First-principles data

Calculations on C9H11NO3 (P1, no. 1) (pressure: 1 GPa) with PET-MAD-S 1.6+D3(BJ) (machine-learned potential) yield a V/N of 8 Å³/atom. As measured, C9H11NO3 (P1) at ambient pressure has a volume of 9.32 Å³/atom (173 K, diffraction).

With PET-OMat-S (machine-learned potential), we obtain for Cu3AgGe2S4Se2 (P1) a V/N of 21 Å³/atom.

With DFT (r2SCAN), we obtain for Nb2O5 (Pmma, no. 51) (ε_biax = +2% in the (001) plane) a V/N of 13 Å³/atom. In the lab, unstrained Nb2O5 (C2/c) shows a volume of 11.91 Å³/atom (diffraction).

Calculations on MoIrNi (P21/m, no. 11) with DFT (PBEsol) yield a near-Fermi-level density of states (DOS, window half-width ≈ 0.2 eV) of 0.753 states/eV per atom, a polycrystalline shear modulus in the Voigt-Reuss-Hill approximation of 127.4 GPa, a Young's modulus E in the Hill approximation of 335.4 GPa, a Poisson's ratio from the Hill-averaged bulk and shear moduli of 0.316, a v_L (polycrystal) of 5.712 km s⁻¹ and a v_t (polycrystal) of 2.962 km s⁻¹.

Calculations on Ba2SnTe5 (Cm, no. 8) with PET-MAD-S 1.6 (machine-learned potential) (remark: without LO-TO splitting) yield a highest Γ-point phonon frequency of 182 1/cm.

Calculations on CrNi6Sb (P4/mmm) (+1.6% uniaxial strain along [110]) with DFT (PBEsol) yield a net magnetic moment μ of 0.3 μB per atom.

Calculations on Mg6Te5Se (C2/m, no. 12) with LAK (remark: doubtful) yield a hole effective mass (harmonic mean over directions) of 0.589 m_0.

Calculations on CrRuFe2P4 (Pm, no. 6) with hybrid DFT (HSE06) yield a calculated VBM–CBM gap of 0.0 eV.

With DFT (r2SCAN), we obtain for Pb4GaNbO8 (Cmmm, no. 65) (pressure: 2 GPa) a hole effective mass (harmonic mean over directions) of 0.454 m_0.

Calculations on Ag4InBi (F-43m, no. 216) with hybrid DFT (HSE06) (remark: without LO-TO splitting) yield a highest Γ-point phonon frequency of 209 1/cm.

With r2SCAN+rVV10, we obtain for La2FeGaC (P4/mmm, no. 123) (in the unit cell of Sc2FeGaC) a near-Fermi-level density of states (DOS, window half-width ≈ 0.2 eV) of 0.627 states/eV per atom, an electron spin polarization in an energy window around E_F of 6.56 % and a largest on-site spin moment of 0.845 μB.

With SevenNet-0 (machine-learned potential), we obtain for SrIrFe (Imma, no. 74) a polycrystalline shear modulus in the Voigt-Reuss-Hill approximation of 27.36 GPa, a Young's modulus E in the Hill approximation of 73.12 GPa, a Poisson's ratio from the Hill-averaged bulk and shear moduli of 0.336, a v_L (polycrystal) of 3.353 km s⁻¹, a v_t (polycrystal) of 1.665 km s⁻¹ and a Debye temperature derived from elastic moduli of 209.1 K.

With MACE-MPA-0 (machine-learned potential), we obtain for MnAgCuAl (F-43m, no. 216) an incompressibility of 110 GPa.

With WC, we obtain for Li2Se2BiPS2 (Pm, no. 6) (remark: doubtful: it includes the strain energy of another functional's geometry) an enthalpy of formation of -0.7 eV atom⁻¹.

With HSE06+D3, we obtain for Hf2SnSSe5 (P3m1, no. 156) a calculated smallest valence-to-conduction band gap at the same k-point of 1.824 eV and a hole effective mass (harmonic mean over directions) of 0.291 m_0.

With PET-OMat-S (machine-learned potential), we obtain for SrMg2Ag4 (I4/mmm) an elastic constant C44 of 16.94 GPa, a Poisson's ratio from the Hill-averaged bulk and shear moduli of 0.328, a v_L (polycrystal) of 3.616 km s⁻¹, a v_t (polycrystal) of 1.831 km s⁻¹ and a Debye temperature derived from elastic moduli of 218.4 K.

With DFT (PBEsol), we obtain for V2Ir (I4/mmm) an enthalpy of formation of -0.4 eV atom⁻¹.

With DFT (LDA), we obtain for C7H6IN3O4S2 (P1, no. 1) (remark: doubtful) a hole effective mass (harmonic mean over directions) of 4.890 m_0.

With rev-vdW-DF2, we obtain for B4N2PSb (Cm, no. 8) a V/N of 11 Å³/atom.

With PET-OMat-S (machine-learned potential), we obtain for beta-ZrSi (Cmcm, no. 63) (under uniaxial strain of -2% in the [001] direction) a V/N of 18 Å³/atom. In the lab, unstrained ZrSi (Cmcm) shows a volume of 17.49 Å³/atom (diffraction).

With MS0, we obtain for Nb3CrAl2Ge2 (P3m1, no. 156) (remark: not the ground state; doubtful) a V/N of 17 Å³/atom.

Calculations on V2SSe3 (Pmm2, no. 25) with rVV10 yield a near-Fermi-level density of states (DOS, window half-width ≈ 0.4 eV) of 0.419 states/eV per atom, an electron spin polarization in an energy window around E_F of -27.10 % and a largest on-site spin moment of 0.918 μB.

With PET-MAD-S 1.6 (machine-learned potential), we obtain for Ir6LiAl5 (Cmmm, no. 65) a V/N of 13 Å³/atom.

With DFT (LDA), we obtain for ZnAl2HfN4 (I-42m, no. 121) an electron band mass of 0.48 m_0.